Compound, Space group, System, Method, Calculated bandgap [eV], experimental value
Co4GeSi3, "R3, rhombohedral", "biaxial ε∥ = +3%, (10-10) plane", PBEsol, 0.00, -
Ga2ScSbSe2Te4, -, two-dimensional crystal, PBE, 0.00, -
Cs2S3, Cmc21, -, r2SCAN+D3(BJ), 1.66, -
ScN, "P6_3/mmc, hexagonal", -, optB88-vdW, 0.48, "ScN (rock salt, Fm-3m): band gap 1.2 eV (ARPES)"
Ga4As3Sb, "R3m, rhombohedral", "(0001) biaxial strain, ε∥ = -2.4%, ε⊥ = 0", LDA, 0.00, "GaAs0.75Sb0.25 (alloy, F-43m): band gap 1.08 eV (film, 300 K, photoemission)"
Sb2S3, -, "two-dimensional crystal, strained +0.5% along both in-plane axes", HSE06, 1.11, -
Sc4Co7Ge6, "Im-3m, cubic", +0.8% axial strain in the [111] direction, PBEsol, 0.00, -
Li2AgP, "P6_3/mmc, hexagonal", -, PBEsol, 0.00, -